DFT results

crystal	space group	expt.	method	remark	result
Ti3SiC2 MAX phase	-	highest zone-centre phonon 673 cm⁻¹ (highest Raman-active mode, A1g, Raman spectroscopy)	r2SCAN	-	wavenumber of the softest optical phonon 92 cm^-1; highest zone-centre vibrational wavenumber excluding the longitudinal-optical (LO) shift 684 cm^-1; phonon ω_rms 408 cm^-1
LuGeF7	P21	-	r2SCAN	-	formation energy per atom -3.43 eV per atom
YbH2	P-62m	YbH2 (Fm-3m): volume 12.08 Å³/atom (diffraction)	r2SCAN	-	atomic volume 10.9 Å^3/atom
OsIr7Al8	Pm-3m	-	r2SCAN	-	300 K resistivity of 8-nm-wide square nanowires calculated with the r²SCAN functional 24.7 uOhm cm; electronic thermal conductivity at room temperature 380 W/(m·K)
O3-NaScO2	-	-	r2SCAN	-	formation energy per atom -3.11 eV per atom
Ag4CuI4Br	P21	-	DD-r2SCANH with spin-orbit coupling	-	computed energy gap 2.83 eV
Sr3RhSi	P4/nmm	-	PBEsol	-	ρ 3.81 g/cm3; total density of states (TDOS) at EF 0.59 per eV per atom
ZrSnO4	P2/c	-	HSE06	-	computed min. direct gap 5.47 eV
Sr2HgS3	C2/m	-	a fit to the RPA's screening (on r2SCAN's bands)	-	reciprocal screening length 1.20 Å⁻¹
SrCu2Ge2	I4/mmm	-	r2SCAN	-	ρ 6.49 g/cm3; decomposition energy (negative if stable) -15 meV/atom; E_coh 3.87 eV per atom; total density of states (TDOS) at EF 0.31 per eV per atom
Mg3CuIn2	P4/mmm	-	PBEsol	-	ρ(300 K) for 8 nm × 8 nm wire 11.8 uOhm cm
K2LuScS4	P-3m1	-	derived from a calculation of effective masses (r2SCAN on HSE06's structure, without spin-orbit coupling)	-	heavier-to-lighter carrier mean effective mass ratio (r2SCAN) 1.12
SrPmAlO4	I4mm	-	HSE06	4f levels left out	computed energy gap 4.90 eV
BaGa2Br5Cl	P212121	-	r2SCAN+rVV10	-	atomic volume 30.4 Å^3/atom
CsAlTiO4	I-4	-	HSE06	-	computed energy gap 6.07 eV
LiNbSi2O7·3H2O	P1	-	r2SCAN	-	ρ 2.81 g/cm3; E_coh 5.02 eV per atom
NaTlTeO3	P31	-	r2SCAN+rVV10	-	computed energy gap 2.23 eV
brannerite-type ZnV2O6	-	ZnV2O6 (C2): volume 11.07 Å³/atom (diffraction)	PBEsol	-	atomic volume 10.9 Å^3/atom
CaTh2N2F4	I4/mmm	-	r2SCAN	-	computed min. direct gap 3.19 eV
AlGePo	R-3m	-	r2SCAN+rVV10	-	atomic volume 29.6 Å^3/atom
Nb6CoGe	Pm-3	-	r2SCAN	-	ρ 8.56 g/cm3; decomposition energy (negative if stable) 68 meV/atom; E_coh 6.06 eV per atom; total density of states (TDOS) at EF 0.96 per eV per atom
Cs2O2	Immm	-	evGW0 from PBE	-	Eg^dir (evGW₀) 4.12 eV
Sr3Ge2O3Te3	R3m	-	r2SCAN+rVV10	-	formation energy per atom -1.94 eV per atom
Rh2S3	R-3c	-	r2SCAN	-	bulk modulus B 154 GPa